Ta2SiGe (space group Pmm2), +1.5% uniaxial strain along [010], other dimensions held; DFT-r2SCAN (remark: without LO-TO splitting); highest Γ-point phonon frequency: 354 1/cm
ThFe$_4$Al$_8$ (space group I4/mmm); DFT-PBEsol (remark: without LO-TO splitting); highest Γ-point phonon frequency: 365 1/cm
CuGa2SnN4 (space group P-6m2); PET-MAD-S 1.6 (machine-learned potential) (remark: without LO-TO splitting); highest Γ-point phonon frequency: 828 1/cm
epsilon-InSe, +3% biaxial strain in the (0001) plane; PET-OMAD-S+D3(BJ) (machine-learned potential) (remark: without LO-TO splitting); highest Γ-point phonon frequency: 216 1/cm; vs experiment: unstrained InSe (P-6m2): highest zone-centre phonon = 226 cm⁻¹ (Raman scattering)
Al$_3$AsSb$_2$ (space group P3m1); DFT (LDA) (remark: without LO-TO splitting); highest Γ-point phonon frequency: 361 1/cm
Al3V3N8 (space group P-6); PET-OMat-S (machine-learned potential) (remark: without LO-TO splitting); highest Γ-point phonon frequency: 915 1/cm
ZnSiN$_2$ (space group R3m); PET-OMAD-S+D3(BJ) (machine-learned potential) (remark: without LO-TO splitting); highest Γ-point phonon frequency: 1026 1/cm
TaVC2 (space group P4/mmm); SevenNet-0 (machine-learned potential) (remark: without LO-TO splitting); highest Γ-point phonon frequency: 576 1/cm
ScTaO$_4$ (space group P$\bar{4}$m2); DFT-PBEsol (remark: without LO-TO splitting); highest Γ-point phonon frequency: 682 1/cm
TiMoN$_2$ (space group P6$_3$/mmc); PET-OMat-S (machine-learned potential) (remark: without LO-TO splitting); highest Γ-point phonon frequency: 604 1/cm
Al2NP (space group R3m), -1.5% biaxial strain in the (0001) plane; DFT (LDA) (remark: without LO-TO splitting); highest Γ-point phonon frequency: 653 1/cm
In$_3$PAs$_2$ (space group I$\bar{4}$m2), +3% biaxial strain in the (001) plane; GFN1-xTB (tight binding) (remark: without LO-TO splitting); highest Γ-point phonon frequency: 318 1/cm